Calculated properties

r²SCAN+rVV10 predicts that the (0 1 0) face of BaSrMgP$_{2}$ in Cmc2$_{1}$ has a specific surface energy of 0.86 J m⁻².
PBEsol predicts that Nb$_{5}$Ga$_{3}$ in I4/mcm has a mass per unit volume of 8.50 g/cm3, a formation energy with respect to competing phases of 8 meV per atom and a Fermi-level density of states of 0.59 per eV per atom.
r2SCAN predicts that the (10$\bar{1}$0) face of Ti$_{3}$SiN$_{2}$ in P6$_{3}$/mmc has a specific surface energy of 1.63 J m⁻².
ensemble Monte Carlo (on r²SCAN's valleys corrected by HSE06) predicts that CuHg$_{2}$AlS$_{4}$ in I$\bar{4}$ has a drop in electron drift velocity from its peak to its value at twice the peak field of 27 %, a peak electron drift velocity of 1.692 10⁷ cm/s, a field required for 90% of maximum electron velocity of 31 kV/cm, a Monte Carlo electron mobility along the field of 570 cm2/V·s, a threshold field E$_{th}$ for peak electron velocity of 42 kV/cm and an average electron energy at 100 kV/cm of 0.829 eV.
Slack's formula on r²SCAN+rVV10's elastic constants gives lime (CaO) a lattice thermal conductivity estimated with the Slack equation at 300 K of 80.3 W m-1 K-1. Experimentally, CaO (Fm-3m) has a thermal conductivity of 14 W/(m K) (ceramic, pore-free).
r2SCAN predicts that Sm$_{5}$Ru$_{2}$ in C2/c has a mass per unit volume of 8.30 g/cm3 and a Fermi-level density of states of 0.80 per eV per atom.
Boltzmann equation in the hybrid HSE06 predicts that β-zinc diphosphide has a proportion of lattice thermal conductivity due to interband phonon tunnelling at 300 K (Boltzmann transport, HSE06) of 0.85 %, a max/min LTC anisotropy at 300 K (DFT-HSE06 + BTE) of 1.16, a lattice thermal conductivity along the least conductive direction at 300 K (BTE, HSE06) of 16.98 W m-1 K-1, a HSE06 mean relative line width of the phonon modes at 300 K from the Peierls-Boltzmann equation of 0.89 % and an average lattice thermal conductivity at 300 K (HSE06) of 17.9 W m-1 K-1. Experimentally, ZnP2 (P41212) has a thermal conductivity of 14 W/(m K) (single crystal, 300 K).
r²SCAN+rVV10 gives NaLiSe in Pnma a bulk elastic modulus of 35 GPa.
r²SCAN+rVV10 gives Sc$_{2}$SnTe$_{4}$ in C2/m a formation energy from the elements of -1.07 eV/atom.
isotropic Eliashberg theory in PBEsol predicts that Sc$_{4}$TiN$_{5}$ in I4/mmm has an isotropic Eliashberg T$_{c}$ of 0.2 K.
r²SCAN+U, with HSE06's ε∞ predicts that Li$_{4}$V$_{7}$O$_{12}$ in P2$_{1}$ has a static k value of 19.7.
a photodiode's simulation (drift-diffusion, with HSE06's gap and AMSET on r²SCAN's bands) gives Na$_{2}$GeS$_{3}$ in P$\bar{1}$ a bandwidth × quantum efficiency of 0.00 GHz and a QE at 355 nm of 0.00 %.
PBEsol predicts that Ba$_{2}$Ni$_{3}$N$_{2}$ in Aea2 has a rigidity modulus of 26 GPa and a Young's modulus of 70 GPa.
r²SCAN+U predicts that BaMn$_{2}$Fe$_{4}$O$_{11}$ in P6$_{3}$/mmc has a calculated smallest valence-to-conduction band separation at the same k-point of 1.66 eV and a calculated E$_{g}$ (with SOC) of 1.01 eV.
r²SCAN+U gives MnCrF$_{5}$ in C2/c a rigidity modulus of 35 GPa and a Young's modulus of 87 GPa.
Eliashberg theory (on r²SCAN's linear response, with PBEsol's spin-orbit correction) gives LuPdIn in P$\bar{6}$2m an electronic heat capacity coefficient calculated with r2SCAN, after any correction for spin-orbit interaction of 7.86 mJ/(mol K²), an anisotropic Eliashberg T$_{c}$ (r2SCAN, with any spin-orbit correction) of 1.2 K, an electron-phonon coupling constant λ of 0.55, an isotropic Eliashberg T$_{c}$ of 1.1 K, a r2SCAN pairing gap variation over the Fermi surface, with spin-orbit correction if any of 32 % and a London penetration depth λ$_{L}$ in the clean limit of 62 nm.